Formula  Symmetry  System  Functional  Remark  Computed energy band gap [eV]  measured
RbNa2F3  Immm  -  r²SCAN  -  6.39  -
ZnPt2In  Pmm2  under biaxial strain of +0.5% in the (010) plane  rMS-RPBEl  -  0.00  -
zinc-blende MgSe  F-43m  +2.4% shear strain between [001] and [110]  WC  -  2.43  unstrained MgSe (zinc blende, F-43m): band gap = 4.05 eV (300 K)
Sn3O4  P2_1/c  under uniaxial strain of -1% in the [001] direction  HSE06  -  2.52  Sn3O4 (P21/c): band gap = 2.46 eV (powder, nanostructure, UV-vis diffuse reflectance)
MgZnO2  P4/nmm  -  LDA  -  2.34  Mg0.5Zn0.5O (alloy): band gap = 4.5 eV (film)
LaGaAl  P6_3/mmc  -  HSE06  -  0.00  -
HfZrCSe  R3m  in the HfZrCS lattice  r²SCAN  -  0.00  -
La4SnGe3  Cm  under biaxial strain of -3% in the (010) plane  HSE12s  -  0.00  -
Al6Si5  R-3c  under biaxial strain of -1.6% in the (0001) plane  HSE06  -  0.82  -
Al2BP2As  P3m1  under biaxial strain of -0.5% in the (10-10) plane  HSEsol  -  1.62  -
AlB2N3  I-4m2  -  HSE06  -  4.58  -
Hf2InC MAX phase  -  external pressure of 4 GPa  WC  -  0.00  Hf2InC (211 MAX phase, P63/mmc) at ambient pressure: band gap = 0 eV (a metal, no gap)
M'-type GdTaO4  -  -  HSE06  -  5.74  -
BeHg4S3Te2  R3m  -  LDA  -  0.00  -
Ge9C  R3m  +1.6% uniaxial strain along [0001]  r²SCAN  -  0.00  -
Ba3OS2  P-3m1  +2.4% [1-100] uniaxial strain, lateral dimensions fixed  HSE06  -  3.08  -
InGaO3  Cmc2_1  under uniaxial strain of -0.75% in the [100] direction  RS-DDH  -  4.12  unstrained InGaO3 (β-Ga2O3 type, C2/m): band gap = 3.3 eV (approximate)
Ni2PdZn3  P4/mmm  -  HSE06  -  0.00  -
SrLaAgIn  F-43m  -  LDA  -  0.00  -
Hf2RhAu  P4/mmm  -  HISS  -  0.00  -
NaCN  Pnma  -  HISS  -  8.36  -
TbAgTe2  P-42_1m  external pressure of 1 GPa  HSE06  doubtful: the cells may be in different spin or electronic states, so their differences needn't come from the stated change  1.56  -
Y2Tl2Te3S  Cm  -  PBE0@PBE  -  2.13  -
Sc4InGeC2  P-6m2  -  HSE06  -  0.00  -
K2SnH6  P-3m1  -  DD-RSH-CAM  -  3.15  -
TaV2Mo5  I4/mmm  -  HISS  -  0.00  -
wurtzite-derived Zn2PN3  -  -  DD-RSH-CAM  -  4.92  band gap = 3.7 eV (powder, diffuse reflectance)
PNO  P32  -  r2SCAN+D4  -  6.25  -
K2TlVSe4  I-42m  under uniaxial strain of -2% in the [001] direction  DD-PBE0  -  2.46  -
CdZn3Se2Te2  P3m1  -  r2SCAN+D3(BJ)+SOC  -  0.17  -
CsLiMnTe2  I-4m2  under biaxial strain of -0.8% in the (001) plane  HSEsol  not the ground state  2.03  -
TiMoSe3Te  P3m1  -  rev-vdW-DF2  -  0.00  -